First-principles data

| compound | space group | system | method | result | lab value |
|---|---|---|---|---|---|
| CaNi2 | P63/mmc | - | DFT-HSE06 | calculated band gap E_g 0.00 eV | CaNi2 (Fd-3m): band gap = 0 eV (a metal, no gap) |
| Cd3O12Sn3W | R3 | point defect V_Sn^{0}, supercell size: 38 atoms, reference: pure elements | r2SCAN+D3(BJ) | formation enthalpy 10.90 eV | - |